Simulation summary

Compound  Space group  Method  Remark  Result  observed
potassium thallium chromium fluoride (KTl2CrF6)  Fm-3m  DFT-r2SCAN  -  highest magnetic moment on any atom 2.39 μ_B; saturation magnetic polarisation J_s 0.21 T; energetic preference for ferromagnetism over the lowest-lying alternative ordering 0.0 meV per magnetic atom  -
nickel manganese fluoride (NiMn2F6)  C2/c  r2SCAN+U  -  highest magnetic moment on any atom 4.18 μ_B; saturation magnetic polarisation J_s 0.00 T; energetic preference for ferromagnetism over the lowest-lying alternative ordering -18 meV per magnetic atom  -
Ti2Cl  R-3m  r2SCAN+rVV10  the magnetic order is undecided  highest magnetic moment on any atom 0.17 μ_B; saturation magnetic polarisation J_s 0.05 T; unsigned degree of spin polarisation at E_F 34 %; energetic preference for ferromagnetism over the lowest-lying alternative ordering 3 meV per magnetic atom  -
scandium mercury carbide (Sc3Hg4C)  Immm  DFT-r2SCAN  -  highest magnetic moment on any atom 0.24 μ_B; saturation magnetic polarisation J_s 0.08 T; unsigned degree of spin polarisation at E_F 19 %; energetic preference for ferromagnetism over the lowest-lying alternative ordering 1 meV per magnetic atom  -
Bi2CoO2F4  I4/mmm  r2SCAN+U+rVV10  -  highest magnetic moment on any atom 2.57 μ_B; saturation magnetic polarisation J_s 0.00 T; energetic preference for ferromagnetism over the lowest-lying alternative ordering -52 meV per magnetic atom  Bi2CoO2F4 (n = 1 Aurivillius, orthorhombic P21ab, Pca21): ordered moment 2.5 μB (for Co, 5 K, neutron powder diffraction)
Gd-Ag-In compound GdAg3In2  R3m  DFT-r2SCAN  -  highest magnetic moment on any atom 7.28 μ_B; saturation magnetic polarisation J_s 0.70 T; unsigned degree of spin polarisation at E_F 7 %; energetic preference for ferromagnetism over the lowest-lying alternative ordering 9 meV per magnetic atom  -
scandium chromium fluoride (ScCrF5)  C2/c  r2SCAN+U  -  highest magnetic moment on any atom 3.07 μ_B; saturation magnetic polarisation J_s 0.00 T; energetic preference for ferromagnetism over the lowest-lying alternative ordering -19 meV per magnetic atom  -
lithium barium nickel oxide (Li2BaNiO4)  I-42m  r2SCAN+U  -  highest magnetic moment on any atom 2.01 μ_B; saturation magnetic polarisation J_s 0.46 T; energetic preference for ferromagnetism over the lowest-lying alternative ordering 13 meV per magnetic atom  -